When rutile titanium(IV) oxide [P42/mnm] is calculated with r2SCAN+rVV10, the average volume per atom is 10.4 Å³/atom. Experiment gives TiO2 (P42/mnm) a volume of 10.39 Å³/atom (300 K, diffraction).
We ran SevenNet-0+D3(BJ) (machine-learned potential) on Ga2SSe2 [Imm2] and found that its average volume per atom is 23.4 Å³/atom.
When gallium orthoniobate (GaNbO4) [Cmcm] is calculated with r2SCAN+D3(BJ), the formation energy from the elements is -2.43 eV atom⁻¹.
When Ti5VNiPd [Pmm2] (+3% biaxial strain in the (100) plane) is calculated with PET-OMat-S (machine-learned potential) (remark: without LO-TO splitting), the top zone-centre optical mode is 309 1/cm.
We ran AFQMC on LiIBr2 [C2/m] and found that its atomization energy per atom is 2.330 eV atom⁻¹.
We ran r²SCAN on ordered CsMg0.5Zn0.5As0.75P0.25 [Fmm2] and found that its me* is 0.23 m₀.
When La3Al2 [Immm] is calculated with PET-OMat-S (machine-learned potential), the formation energy from the elements is -0.31 eV atom⁻¹.
When AlB2-type zirconium boride [P6/mmm] (+4.5% shear strain between [11-20] and [1-100]) is calculated with HSE06, the wavenumber of the lowest-lying optical phonon at the Brillouin zone centre (negative if imaginary) is 449.9 1/cm.
When Sc2InN3 [P-3m1] is calculated with PBEsol, the wavenumber of the lowest-lying optical phonon at the Brillouin zone centre (negative if imaginary) is 119.8 1/cm, the direction-averaged lattice contribution to the thermal conductivity at room temperature is 12.41 W/m·K, the κph(300 K) perpendicular to the c axis is 13.88 W/m·K, the c-axis κ_lat at room temperature is 9.474 W/m·K and the mean κ_lat of the monoisotopic crystal at room temperature is 12.42 W/m·K.
When TaZr2Mn [Immm] is calculated with r²SCAN, the DOS near EF (about ±0.2 eV) is 0.889 states/eV per atom and the mean magnitude of the group velocity on the Fermi surface is 3.534 10⁵ m/s.
We ran PBEsol on CaYZn2Ge2 [P-3m1] and found that its elastic tensor component C33 is 72.63 GPa, its elastic tensor component C44 is 41.32 GPa, its Voigt-Reuss-Hill Poisson ratio ν_VRH is 0.223, its isotropic aggregate VP is 4.835 km s⁻¹, its polycrystalline shear wave velocity is 2.886 km s⁻¹ and its Debye temperature (elastic) is 348.0 K.
When ordered YSb0.2As0.8 [Immm] (on the lattice of Sc5SbAs4) is calculated with r²SCAN, the mean nearest-neighbour (NN) spacing is 2.748 Å and the average Y-site bond length (6 nearest neighbors) is 2.781 Å.
When AlBr2I [P-1] is calculated with HSE06+D3, the wavenumber of the lowest-lying optical phonon at the Brillouin zone centre (negative if imaginary) is 18.52 1/cm.
When Ti2VGe2Si4 [C222] is calculated with revTPSS, the calculated VBM–CBM gap is 0.00 eV.
We ran r2SCAN+D3(BJ) on Hf2PtS6 [P-3m1] (+2% uniaxial strain along [11-20], other dimensions held) and found that its strain energy is 4.292 meV atom⁻¹ and its uniaxial stress (+ tensile, − compressive) is 3.207 GPa.
When AgHBrI [Pm] is calculated with HSE06, the calculated VBM–CBM gap is 1.53 eV.